Simulation summary

Formula  Symmetry  Case  Theory  Remark  Result  experiment
ScAlN2  P3m1  (11-20) surface, 5.0 Å film  DFT (LDA)  -  E_vac − E_CBM 2.81 eV  -
lanthanum yttrium oxide  P3m1, trigonal  (11-20) surface plane, 7.6-Å-thick slab  DFT-PBEsol  -  average nearest-neighbor distance 2.209 Å; height difference between the highest and lowest nuclei in the film 5.932 Å; separation of the closest pair of atoms 2.133 Å  -
Sr2CoNiO5  P4/mmm, tetragonal  -  WC  -  average volume per atom 11.9 Å3/atom  -
Li2AuAlAs2  R3m, rhombohedral  neutral antisite gold on the aluminum sublattice (Au_Al), pure-element reservoirs, 24-atom supercell  PBE+D3(BJ)  doubtful: it includes the strain energy of another functional's geometry  defect formation energy 0.13 eV  -
La2Pd2Cd  P4/mbm  (101) surface, 7.0 Å film  r²SCAN+rVV10  -  N(E) within ~0.2 eV of E_F 0.842 states/eV per atom  -
NaAuPb  Fmmm, orthorhombic  (110) surface plane, 4.9-Å-thick slab  optB88-vdW  doubtful: it includes the strain energy of another functional's geometry  specific surface energy 0.46 J/m^2  -
TiVO4  Pc, monoclinic  -  DFT-PBE  -  unit cell dimension a 5.493 Å; cell parameter along the b axis 4.607 Å; c lattice constant 5.454 Å; volumetric mass density 4.322 g/cm³; average nearest-neighbor distance 1.845 Å; β (conventional cell) 115.0 deg  -
PbO  Pmn21  sheet, 3 layers  HSE06@PBE  -  calculated smallest valence-to-conduction band gap at the same k-point 2.811 eV  bulk PbO (P4/nmm): smallest direct gap = 2.84 eV (300 K, optical absorption)
CsK3Ag2SbBi  Pm, monoclinic  -  PET-MAD-S 1.6 (machine-learned potential)  -  compression modulus 17 GPa  -
InAlO3  P6_3/mmc, hexagonal  (10-10) surface plane, 5.6-Å-thick slab  PBE+D3  -  E_vac − E_CBM 4.44 eV  -
TiTaNi2Al4  Pmm2, orthorhombic  -  DFT (r2SCAN)  -  N(E) within ~0.4 eV of E_F 0.688 states/eV per atom  -
Hf2Zr2S4TeSe3  P1, triclinic  -  DFT (LDA)  -  average electron effective mass 0.98 m_e  -
CoCu  P-6m2, hexagonal  (11-20) surface plane, 7.4-Å-thick slab  DFT-PBEsol  doubtful  spin polarization near E_F -71.60 %  -
NaLiN2O6  R-3, rhombohedral  -  HSE06@PBE  -  calculated electronic band gap 5.11 eV  -
TiPtSi  F-43m, cubic  (110) surface plane, 6.3-Å-thick slab  PET-OMAD-S (machine-learned potential)  -  specific surface energy 2.17 J/m^2  -
AlBN2  Pmc21  Zn substituting for B, 1 in 16  DFT (r2SCAN)  -  unit cell dimension a 2.845 Å; cell parameter along the b axis 5.030 Å; c lattice constant 4.591 Å; average bond length at the dopant site (4 nearest neighbors) 1.961 Å; change in average atomic volume 2.086 %  -
MgCd4ZnSe6  Pm, monoclinic  -  MACE-MPA-0 (machine-learned potential)  -  compression modulus 42 GPa  -
InGaSe2  R3m  sheet, 1 layer  TPSS  doubtful: it includes the strain energy of another functional's geometry  formation energy from the elements -0.54 eV atom⁻¹  -
Mg5Zn2O7  C2/m, monoclinic  aluminum incorporated on the zinc sublattice (Al_Zn), 1 out of 6  DFT-PBEsol  -  substitutional energy -1.27 eV  -
Al3PAs2  Imm2, orthorhombic  -  DFT-PBE  -  unit cell dimension a 4.001 Å; cell parameter along the b axis 11.99 Å; c lattice constant 5.651 Å; volumetric mass density 3.206 g/cm³; average nearest-neighbor distance 2.419 Å; separation of the closest pair of atoms 2.389 Å  -
Zr2PtNiSn2  R3m  (11-20) surface, 6.7 Å film  DFT-PBE  -  average nearest-neighbor distance 2.630 Å; height difference between the highest and lowest nuclei in the film 4.863 Å; separation of the closest pair of atoms 2.554 Å  -
monoclinic GaAlO3  C2/m  (110) surface, 11.6 Å film  DFT (LDA)  -  ionisation energy 6.24 eV  -
α-lithium gallate  -  -  hybrid DFT (HSE06)  -  calculated width of the largest electronic gap close to E_F 6.208 eV; calculated HOMO-LUMO gap 6.208 eV  LiGaO2 (orthorhombic, Pna21): band gap = 5.6 eV
iridium oxide  P4_2/mnm, tetragonal  neutral interstitial hydrogen (H_i), 24-atom supercell, Ir-rich conditions  PET-OMat-S (machine-learned potential)  -  defect formation energy 0.18 eV  -
HfSn3Se8  P2/m, monoclinic  2D slab, 2 layers thick  DFT (LDA)  -  N(E) within ~0.2 eV of E_F 0.098 states/eV per atom  -
Ga3PAs2  Imm2, orthorhombic  (010) surface plane, 18.0-Å-thick slab  PET-OMAD-S (machine-learned potential)  -  specific surface energy 0.66 J/m^2  -
wurtzite aluminum arsenide  P6_3mc, hexagonal  (11-20) surface plane, 6.0-Å-thick slab  DFT-PBEsol  -  average nearest-neighbor distance 2.435 Å; height difference between the highest and lowest nuclei in the film 4.443 Å; separation of the closest pair of atoms 2.411 Å  -
Fe7Co4Ni3  P4/mmm, tetragonal  -  DFT-PBE  -  unit cell dimension a 2.697 Å; c lattice constant 22.16 Å  -
Si4Ge3C  P-43m, cubic  neutral antisite germanium on the carbon sublattice (Ge_C), 64 atoms per supercell  GFN1-xTB (tight binding)  -  N(E) within ~0.4 eV of E_F 0.148 states/eV per atom  -
Hf2Zr4C3N3  C2/m, monoclinic  (100) surface plane, 4.9-Å-thick slab  DFT-PBE  -  average nearest-neighbor distance 2.236 Å; height difference between the highest and lowest nuclei in the film 3.283 Å; separation of the closest pair of atoms 2.174 Å  -
ordered Na0.5Li0.5C  Imm2, orthorhombic  -  MACE-MPA-0+D3(BJ) (machine-learned potential)  -  energy relative to the composition-weighted average of LiC and NaC in their Immm forms 74.44 meV per atom  -
MnZnOTe  P3m1, trigonal  (11-20) surface plane, 5.9-Å-thick slab  DFT-PBE  -  magnetic moment 1.25 μ_B/atom  -